Calculated properties

crystal  space group  expt.  functional  volume [Å³/atom]
Gd$_2$MgB$_4$O$_{10}$  P2$_1$/c  -  r2SCAN  9.2
CaCu2TiO4  P2/c  -  HSE06  13.1
TlZnB$_5$O$_{10}$  P2$_1$/c  -  r2SCAN  9.1
ScZn3As3  P63mc  -  r2SCAN  20.2
SrLa$_2$Co$_2$ThO$_8$  P4/mmm  -  HSE06  14.2
Zr$_4$Ge$_3$Si  Pmm2  -  r2SCAN  18.4
Nb5Hg2Te2  I4/mmm  -  r²SCAN+rVV10  22.3
Rb$_{12}$SiTe$_3$F$_{10}$  Im$\bar{3}$m  -  HSE06  27.0
CoNi$_5$Sn$_2$  Amm2  -  r2SCAN  12.7
RbTl$_2$I$_3$  P$\bar{3}$m1  -  r2SCAN  40.0
KBa$_2$SrRu$_2$O$_9$  P6$_3$/mmc  -  r2SCAN  15.7
Sr6Ag3Te8  R-3m  -  r2SCAN  34.5
KNa$_3$Pt$_4$As$_4$S$_8$  P1  -  r²SCAN+rVV10  22.1
BaB6  Pm-3m  volume 11.11 Å³/atom (diffraction)  r²SCAN+rVV10  11.1
Ca$_2$Gd$_3$Si$_3$O$_{13}$  P6$_3$/m  -  r2SCAN  12.8
BaBe$_{13}$  P$\bar{6}$  -  r2SCAN  12.2
GeSi$_4$  P4$_1$2$_1$2  -  r²SCAN+rVV10  20.9
K$_2$PbSnCl$_6$  P2$_1$/c  -  r²SCAN+rVV10  30.2
Rb4NaVWO4F8  Cm  -  r²SCAN+rVV10  16.2
Sc$_2$HfO$_5$  Cmcm  -  HSE06  13.4
AcAlN$_2$  Pmmn  -  r2SCAN  14.2
K$_2$CaSnO$_4$  Pbcm  -  r²SCAN+rVV10  14.6
Lu3Au3Sb4  I-43d  -  PBEsol  22.8
LiMg$_{14}$InS$_{16}$  I4/mmm  -  HSE06  17.7
Ba$_3$O(O$_2$)$_2$  I4mm  -  r2SCAN  18.3
Os$_2$As$_2$TeSe  P2$_1$  -  r²SCAN+rVV10  19.0
Ca4ZrN4  C2/c  -  r²SCANh  16.6
PdPt$_2$RhSe$_4$I$_2$F$_2$  Pm  -  rev-vdW-DF2  22.3
NbRh$_4$Te  I4/mmm  -  r2SCAN  18.0
M-Nb$_2$O$_5$  -  volume 14.29 Å³/atom (diffraction)  r2SCAN  14.2
NiHf(BO$_3$)$_2$  Pnn2  -  r²SCAN+U  10.1
Ba$_2$LaReO$_6$  P$\bar{1}$  -  r2SCAN  15.8